DFT results

Compound & Space group & observed & Theory & Volume per atom [Å^3/atom] \\
\hline
FeSi-type AlPt & - & - & vdW-DF3-opt2 & 14.6 \\
AuEr & Pm-3m, No. 221 & volume 21.94 Å³/atom (diffraction) & SCAN & 21.5 \\
AlI3 & P21/c & volume 41.17 Å³/atom (diffraction) & HSE06 hybrid DFT & 52.3 \\
rock-salt europium telluride & - & volume 35.68 Å³/atom (diffraction) & r2SCAN meta-GGA & 35.3 \\